First-principles data

Compound & Space group & System & experiment & Method & Remark & Result \\
\hline
Li2NbBiO6(11-20) surface & R-3, #148 & 10.5 Å film & - & HSE06@PBE & - & calculated band gap 2.19 eV \\
B20 NiSi & P213, #198 & - & NiSi (Pnma): formation enthalpy -20.6 kcal/mol (298 K) & AM05 & doubtful: it includes the strain energy of another functional's geometry & energy of formation -0.54 eV/atom \\
Zn3SSe2 & P3m1 & neutral Se vacancy (site 2 of 2), 24-atom cell, from the pure elements & - & PET-OMat-S+D3(BJ) (machine-learned potential) & - & defect formation energy 3.52 eV \\
Ga4TeSe2S & P3m1, #156 & Zn on the Ga site (ZnGa) (site 3 of 4), 1 in 16 & - & r²SCAN+D3(BJ) & doubtful & net spin moment of the cell 0.289 μB; largest spin moment on one atom 0.014 μB \\
InAlO3 & R3c, #161 & - & - & r²SCAN & - & volume 10.2 Å³/atom \\
MgCdIn4S8 & F-43m, #216 & - & - & r²SCAN & - & lattice constant a 10.86 Å \\
ordered W0.5Mo0.5Se2 & Pmma, #51 & - & - & rVV10 & - & volume 21.5 Å³/atom \\
ordered Ga0.5Al0.5N & P3m1, #156 & neutral Ga vacancy defect (VGa) (site 2 of 2), 32-atom cell & - & PBEsol & - & mean outward shift of the defect site's first shell of neighbours 0.177 Å; largest shift of a host atom 0.189 Å \\
K4PtPd(11-20) surface & R-3m, #166 & 10.7 Å film & - & HSE06@PBE & - & ionization energy 3.19 eV \\
PdNi3 & P4/mmm, #123 & Ag on the Pd site (AgPd), 25% Ag & - & PBE & - & density of states within about 0.4 eV of the Fermi level 1.508 states/eV per atom; net spin moment of the cell 8.473 μB; largest spin moment on one atom 0.734 μB \\
ZrO2 & Pnma, #62 & - & ZrO2 (P21/c): volume 11.72 Å³/atom (diffraction) & r²SCAN & - & volume 21.2 Å³/atom \\
SnSi3Ge4 & Fmm2 & - & - & r²SCAN & - & energy of mixing from SnGe and SiGe in the Pmma structure 21.95 meV/atom \\
Cs3Mg3BrCl8 & Cm, #8 & - & - & PBE0@PBE & - & calculated band gap 6.75 eV \\
CaMgF4(010) surface & Cmmm, #65 & 7.1 Å film & - & PBE & - & electron affinity 2.50 eV \\
ordered Ge0.25Si0.75(100) surface & Pmn21, #31 & 5.9 Å film, hydrogen-capped & - & HSE06@PBE & - & calculated smallest direct gap 3.178 eV \\
beta-CsCl & - & neutral Cl vacancy defect (VCl), 32-atom cell & - & r²SCAN & - & mean outward shift of the defect site's first shell of neighbours 0.031 Å; largest shift of a host atom 0.031 Å \\
HfSnSi2O8 & Cm & - & - & MACE-MPA-0 (machine-learned potential) & - & volume 11.4 Å³/atom \\
BaGaO2F & P4/mmm & - & - & SevenNet-l3i5 (machine-learned potential) & - & volume 13.5 Å³/atom \\
alpha-SnO & P4/nmm, #129 & ultrathin sheet, 1 layer & SnO (P4/nmm): ionisation energy 4.65 eV (film, p-type, measured in air, photoelectron spectroscopy in air) & r²SCAN+rVV10 & - & ionization energy 5.85 eV \\
Cd3Br4Cl2 & P-1, #2 & ultrathin sheet, 2 layers & - & r²SCAN+D3(BJ) & doubtful & hole mass (harmonic mean over directions) 1.633 m_e \\
Ti3F6Br4Cl2 & C2/m & - & - & PW91 & doubtful: it includes the strain energy of another functional's geometry & energy of mixing from TiF2Cl2 and TiF2Br2 in the Cmmm structure -0.016 meV/atom \\
alpha-quartz SiO2 & P3121 & neutral Li interstitial, 27-atom cell, Si-rich & - & MS2 & doubtful: it includes the strain energy of another functional's geometry & defect formation energy 1.47 eV \\
SrAg2Sn2(100) surface & I4/mmm, #139 & 6.9 Å film & - & vdW-DF2 & - & surface energy 0.61 J/m2 \\
TiSnS4 & P2/m & sheet, 2 layers & - & PBE+D3(BJ) & - & mean distance to the nearest neighbour 2.464 Å; height between the outermost atoms 8.593 Å; mean spacing of the layers 5.667 Å \\
TiNiSi & P4/nmm, #129 & vanadium on the Ti site, 12.5% V & - & LDA & - & density of states within about 0.4 eV of the Fermi level 0.674 states/eV per atom \\
LaNi2Ge2(100) surface & I4/mmm, #139 & 6.2 Å film & - & LDA & doubtful: it includes the strain energy of another functional's geometry & surface energy 1.59 J/m2 \\
Pr2O2Se & P-3m1 & - & volume 19.57 Å³/atom (diffraction) & CHGNet 0.3.0 (machine-learned potential) & - & volume 20.5 Å³/atom \\
Ti2N2O & Cmc21 & (110) surface, 5.1 Å film & - & PBEsol & - & mean distance to the nearest neighbour 1.803 Å; distance between the film's outermost nuclei 3.266 Å; shortest distance between two atoms 1.761 Å \\
La2N2IBr & - & ultrathin sheet & - & PBE & doubtful & ionization energy 5.08 eV \\
Cd2GeSiO6 & R3, #146 & - & - & PBE & - & energy of formation -1.68 eV/atom \\
beta-Ga2O3 & - & N on the O site (NO) (site 3 of 3), 1 in 18 & - & SevenNet-l3i5 (machine-learned potential) & - & substitution energy 4.72 eV \\
ordered Bi2Se0.5Te2.5 & P2/m, #10 & ultrathin sheet, 1 layer & - & HSE06 & - & electron affinity 4.33 eV \\